Calculations on a Sn<sub>In</sub> center in ordered InP<sub>0.5</sub>Sb<sub>0.5</sub> [P-4m2, #115] (6.25% Sn) with DFT-PBE yield an a of 4.465 Å, a c-axis length of 6.311 Å, an average distance from the dopant site to its 4 nearest neighbors of 2.749 Å and a volume change per atom of 0.691 %.
Calculations on Sn substituting for In in InGa3Se3S [P3m1] (under +2% of biaxial strain in the (0001) plane (on the ordered crystal's own axes), 1 in 4) with PBE+D3(BJ) yield an a of 3.863 Å, a c-axis length of 15.77 Å, an average distance from the dopant site to its 4 nearest neighbors of 2.656 Å and a volume change per atom of 0.065 %.
With DFT (LDA), we obtain for a Nb<sub>Hf</sub> center in lithium hafnate [C2/m, #12] (25% Nb) an a of 9.307 Å, a unit-cell edge length b of 4.114 Å, a c-axis length of 3.142 Å, an average distance from the dopant site to its 6 nearest neighbors of 2.033 Å and a volume change per atom of -0.856 %.
With DFT-PBE, we obtain for an O<sub>N</sub> center in chromium mononitride [I4/mmm, #139] (1 in 16) an a of 2.937 Å, a c-axis length of 4.124 Å, an average distance from the dopant site to its 6 nearest neighbors of 2.137 Å and a volume change per atom of 0.610 %.
With DFT-PBEsol, we obtain for an Ag<sub>Pb</sub> center (site 1 of 3) in PbGe [P3m1, #156] (1 in 12) an a of 3.891 Å, a c-axis length of 11.76 Å, an average distance from the dopant site to its 13 nearest neighbors of 3.435 Å and a volume change per atom of -2.116 %.
With DFT-PBEsol, we obtain for WMoB4 [P-3m1] an a of 3.000 Å and a c-axis length of 13.91 Å.
Calculations on β-chromium(III) phosphate with DFT-r2SCAN (remark: not the ground state) yield an a of 5.169 Å, a unit-cell edge length b of 7.776 Å and a c-axis length of 6.146 Å. In experiments on it, a = 5.165, b = 7.75, c = 6.131 Å (on the paper's own axes).
Calculations on a Li<sub>Ag</sub> center (next to 4 Br and 2 Cl) in ordered AgBr<sub>0.75</sub>Cl<sub>0.25</sub> [Pm-3m, #221] (1 in 16) with DFT-PBE yield an a of 5.776 Å, an average distance from the dopant site to its 6 nearest neighbors of 2.807 Å and a volume change per atom of -0.490 %.
Calculations on a Pd<sub>Ni</sub> center (site 2 of 2) in IrPtNi<sub>2</sub>Si<sub>4</sub> [Pm, #6] (under -1% of biaxial strain in the (100) plane (on the ordered crystal's own axes), 12.5% Pd) with DFT-PBE yield an a of 5.432 Å, a unit-cell edge length b of 3.459 Å, a c-axis length of 5.816 Å, an average distance from the dopant site to its 10 nearest neighbors of 2.644 Å and a volume change per atom of 0.897 %.
Calculations on Ga substituting for Zn (site 2 of 2) in MgZn2O3 [R3] (1 in 8) with DFT-r2SCAN yield an a of 5.652 Å, a c-axis length of 15.60 Å, an average distance from the dopant site to its 4 nearest neighbors of 1.894 Å and a volume change per atom of 1.224 %.
With DFT-PBEsol, we obtain for NaMnSb [P4/nmm] (remark: not the ground state) an a of 4.326 Å, a c-axis length of 7.371 Å, a density of 4.808 g/cm³, an average nearest-neighbor distance ⟨d<sub>NN</sub>⟩ of 2.855 Å and a smallest interatomic separation of 2.679 Å. When NaMnSb (P4/nmm) is measured, a = 4.447 Å (powder, 24 K, neutron diffraction) and the density is 4.39 g/cm³ (Cu2Sb type, measured density).
With DFT-PBEsol, we obtain for Ge substituting for Al in Ti4AlC2Sb [P-6m2] (1 in 4) an a of 3.118 Å, a c-axis length of 13.32 Å, an average distance from the dopant site to its 12 nearest neighbors of 2.972 Å and a volume change per atom of -0.665 %.
With DFT-PBE, we obtain for CsKNO<sub>8</sub>Br [F222, #22] an a of 7.920 Å, a unit-cell edge length b of 7.920 Å, a c-axis length of 14.21 Å, a density of 2.936 g/cm³, an average nearest-neighbor distance ⟨d<sub>NN</sub>⟩ of 1.773 Å and a mean separation ⟨d⟩ between cesium and its 12 closest neighbors of 3.272 Å.
With DFT-r2SCAN, we obtain for a Mg<sub>Zn</sub> center (4-fold site) in Co<sub>3</sub>Zn<sub>2</sub>O<sub>8</sub> [P6<sub>3</sub>mc, #186] (1 in 4) an a of 5.646 Å, a c-axis length of 9.248 Å, an average distance from the dopant site to its 4 nearest neighbors of 1.925 Å and a volume change per atom of 0.171 %.
Calculations on As2S2Te [I41md] with r²SCAN+D3(BJ) yield an a of 6.372 Å, a c-axis length of 13.59 Å, a density of 4.111 g/cm³, an average nearest-neighbor distance ⟨d<sub>NN</sub>⟩ of 2.356 Å and a mean separation ⟨d⟩ between tellurium and its 2 closest neighbors of 2.723 Å.
Calculations on cubic cesium silver indium chloride with DFT-PBE yield an a of 10.65 Å, a density of 3.851 g/cm³, an average nearest-neighbor distance ⟨d<sub>NN</sub>⟩ of 2.828 Å and a mean separation ⟨d⟩ between cesium and its 12 closest neighbors of 3.768 Å. Measurements on it find a = 10.469 Å (213 K, diffraction).
With r²SCAN+D3(BJ), we obtain for Mo<sub>4</sub>S<sub>2</sub>Se<sub>5</sub>Te [P3m1, #156] an a of 3.295 Å and a c-axis length of 25.98 Å.
Calculations on bcc Fe [Im-3m] with DFT-PBE yield an a of 2.832 Å. Measurements on it find a = 2.932 Å (bcc, high-temperature, above 1394 C).
Calculations on a Cl<sub>Te</sub> center in InPbTe<sub>2</sub> [R-3m, #166] (7.14% Cl) with DFT-PBE yield an a of 4.543 Å, a c-axis length of 22.51 Å, an average distance from the dopant site to its 6 nearest neighbors of 3.239 Å and a volume change per atom of 1.064 %.
With DFT-PBEsol, we obtain for InGa<sub>2</sub>As<sub>3</sub> [Cmc2<sub>1</sub>, #36] an a of 4.088 Å, a unit-cell edge length b of 21.35 Å, a c-axis length of 6.721 Å, a density of 5.424 g/cm³, an average nearest-neighbor distance ⟨d<sub>NN</sub>⟩ of 2.477 Å and a smallest interatomic separation of 2.441 Å.
Calculations on cesium lead tribromide [I4/mcm, #140] with DFT-PBEsol yield an a of 8.115 Å, a c-axis length of 11.91 Å, a density of 4.910 g/cm³, an average nearest-neighbor distance ⟨d<sub>NN</sub>⟩ of 3.106 Å and a smallest interatomic separation of 2.965 Å. As measured, CsPbBr3 (orthorhombic, Pnma) has a density of 4.86 g/cm³.
With DFT-PBEsol, we obtain for an In<sub>Pd</sub> center in cesium tetrachloropalladate(II) [P4/mmm, #123] (1 in 4) an a of 7.550 Å, a c-axis length of 4.505 Å, an average distance from the dopant site to its 4 nearest neighbors of 2.632 Å and a volume change per atom of 2.080 %.
Calculations on a B<sub>C</sub> center in Nb<sub>2</sub>CAs MAX phase [P6<sub>3</sub>/mmc, #194] (25% B) with DFT-r2SCAN yield an a of 3.355 Å, a c-axis length of 11.89 Å, an average distance from the dopant site to its 6 nearest neighbors of 2.285 Å and a volume change per atom of 0.824 %.
With DFT-PBEsol, we obtain for InAlO3 [R3] an a of 5.254 Å, a c-axis length of 13.63 Å, a density of 5.803 g/cm³, an average nearest-neighbor distance ⟨d<sub>NN</sub>⟩ of 1.956 Å and a mean separation ⟨d⟩ between aluminum and its 6 closest neighbors of 1.945 Å.